When HfTi2VSe8 [P2/m] is calculated with HISS, the max. atomic spin moment ms is 1.873 Bohr magnetons.

When the (11-20) surface of BaAg2 [P6/mmm] (7.2 Å film) is calculated with optB88-vdW, the DOS near EF (about ±0.2 eV) is 0.404 states/eV per atom.

We ran DFT (r2SCAN) on Na3HoCl6 [P2_1/c] and found that its total magnetic moment per atom is 0.40 μB/atom.

We ran PET-MAD-S 1.6 (machine-learned potential) on CaPbCu2As2F2 [Imma] and found that its formation energy per atom is -1.44 eV atom⁻¹.

We ran DFT (r2SCAN) on an O_F center in Hg3S2F2 [I2_13] (12.5% O) and found that its net spin magnetic moment per cell is 1 Bohr magnetons and its max. atomic spin moment ms is 0.587 Bohr magnetons.

When the (1 0 0) CsRbH2Cl4 surface [I422] (14.3 Å film) is calculated with DFT (r2SCAN), the CBM depth below vacuum is 1.19 eV.

When Hf substituting for Ti in MgTiCu4In2 [P4/mmm] (1 in 4) is calculated with AM05 (remark: doubtful: it includes the strain energy of another functional's geometry), the ΔE_sub is -0.17 eV.

When a neutral N interstitial in Nb3MoCo8 [P3m1] (36-atom cell) is calculated with DFT (r2SCAN), the DOS near EF (about ±0.4 eV) is 1.064 states/eV per atom, the spin polarisation in the vicinity of the Fermi level is -23.33 %, the net spin magnetic moment per cell is 42.19 Bohr magnetons and the max. atomic spin moment ms is 1.858 Bohr magnetons.

When Cu2SnCl6 [R3] is calculated with SevenNet-l3i5+D3(BJ) (machine-learned potential), the cell volume per atom is 23.3 Å^3/atom.

When the (1 0 1) MgIn2Po4 surface [I-42m] (5.7 Å film) is calculated with DFT (r2SCAN), the surface energy per unit area is 0.25 J/m^2.

We ran hybrid DFT (HSE06) on a V_Ta^0 center in TaCoSi [Pnma] (24-atom cell) and found that its DOS near EF (about ±0.4 eV) is 0.369 states/eV per atom.

When CsPo [P6_3/mmc] is calculated with PBEsol+D3, the lowest optical phonon frequency at Γ (imaginary shown as negative) is -61.20 cm^-1.

When Nb4Pd8TlInGa2 [Fmmm] is calculated with BEEF-vdW, the DOS near EF (about ±0.4 eV) is 0.669 states/eV per atom.

In experiments on BaAgBi (P63/mmc), the volume is 32.17 Å³/atom (293 K, diffraction). When BaAgBi [P4/nmm] is calculated with SevenNet-0 (machine-learned potential), the cell volume per atom is 34.0 Å^3/atom.

We ran DFT (r2SCAN) on an Au_Cu center (6-fold site) in Ni4Cu3In3 [P-3m1] (1 in 9) and found that its DOS near EF (about ±0.4 eV) is 0.545 states/eV per atom.

We ran hybrid DFT (HSE06) on the (0 1 0) NaO surface [Immm] (12.1 Å film) and found that its avg. NN distance rNN is 1.894 Å, its film thickness (nucleus to nucleus) is 10.91 Å and its smallest interatomic separation is 1.492 Å.

We ran PBEsol+SOC on the (1 0 1) U2O2Te surface [I4/mmm] (11.1 Å film) and found that its surface energy per unit area is 1.12 J/m^2.

We ran DFT-PBEsol on TaWN2 [P3m1] and found that its DOS near EF (about ±0.2 eV) is 0.613 states/eV per atom.

We ran DFT-PBEsol on Rb2ZrBr6 [Fm-3m] and found that its Voigt–Reuss–Hill shear modulus is 6.64 GPa, its Young's modulus E in the Hill approximation is 16.96 GPa, its c11 is 19.02 GPa, its c12 is 9.59 GPa, its c44 is 8.34 GPa and its polycrystalline Poisson's ratio ν (Hill average) is 0.278.

When the (100) surface of MoSn5 [I4/mcm] (10.7 Å film) is calculated with HSEsol, the DOS near EF (about ±0.2 eV) is 0.423 states/eV per atom.

When CuRu2PtZn [C2/c] is calculated with PET-OMAD-S (machine-learned potential), the vt (polycrystal) is 2.566 km s⁻¹ and the elastic Debye temperature θD is 361.0 K.

We ran DFT (r2SCAN) on the (0 0 1) YCoAl2 surface [Cmcm] (3.5 Å film) and found that its work function φ is 3.62 eV.

We ran r2SCAN+rVV10 on neutral Mn on the Y site in Y₂CrMnO₆ [P2₁/c, No. 14] (pure-element reservoirs, 40-atom supercell) (remark: not the ground state; doubtful: it includes the strain energy of another functional's geometry) and found that its formation energy is 5.52 eV.

We ran DFT-PBEsol on the (1 0 0) Cd2ZnSeTe2 surface [I-4m2] (4.4 Å film) and found that its CBM depth below vacuum is 3.56 eV.